DFT results

Calculations on SrTa2O6 (P4/mmm, no. 123) with HSEsol yield a calculated minimum direct band gap of 4.067 eV. In experiments on SrTa2O6 (orthorhombic, Pnma), the band gap is 4.4 eV.
With HSE06, we obtain for AgGeSeF (P4/nmm, no. 129) a calculated minimum direct band gap of 2.161 eV.
Calculations on MgSO4 (I41/amd, no. 141) with PBEsol+D3 yield a calculated minimum direct band gap of 5.844 eV.
Calculations on ScZr2NbO8 (I-4, no. 82) with r2SCANh yield a calculated minimum direct band gap of 4.897 eV.
Calculations on BaPbCl4 (P4/mmm, no. 123) with rSCAN yield a calculated minimum direct band gap of 4.018 eV.
With PBEsol, we obtain for Sr2GeO4 (P21/m, no. 11) (at 2 GPa) a calculated minimum direct band gap of 3.796 eV.
With PBEsol, we obtain for Mg4SSe2Te (P-4m2, no. 115) a calculated minimum direct band gap of 2.042 eV.
Calculations on Ag2SeO4 (Fddd, no. 70) (on the lattice of Ag2SO4) with GW (G0W0 from r2SCAN) yield a calculated minimum direct band gap of 2.315 eV.
Calculations on K3Ag3Sb2 (R-3m, no. 166) with M08-SO yield a calculated minimum direct band gap of 3.239 eV.
With LDA, we obtain for K2Mg2Si2O7 (P-31m, no. 162) a calculated minimum direct band gap of 5.123 eV.
Calculations on MgBeGe2P4 (I-4, no. 82) (-3.6% biaxial strain in the (001) plane, other dimensions held) with r2SCANh yield a calculated minimum direct band gap of 1.993 eV, a ΔE vs. the undeformed cell of 31.55 meV atom⁻¹ and an average in-plane normal stress (+ tensile, − compressive) of -7.721 GPa.
With HISS, we obtain for In3GaAs2P2 (Pmm2, no. 25) a calculated minimum direct band gap of 1.321 eV.
With PBEsol+D3(BJ), we obtain for InAl3Sb4 (P3m1) (+3% biaxial strain in the (11-20) plane, other dimensions held) a calculated minimum direct band gap of 0.205 eV.
With M08-SO, we obtain for zinc-blende AlN (+3.6% shear strain between [001] and [110]) a calculated minimum direct band gap of 8.341 eV. As measured, AlN (F-43m) has a smallest direct gap of 5.93 eV (film, spectroscopic ellipsometry).
With HSE06, we obtain for MgZnSe2 (R3m) (+3% biaxial strain in the (0001) plane, other dimensions held) a calculated minimum direct band gap of 2.416 eV.
With DD-r2SCANH, we obtain for SnGeSeTe (R3m, no. 160) a calculated minimum direct band gap of 0.694 eV.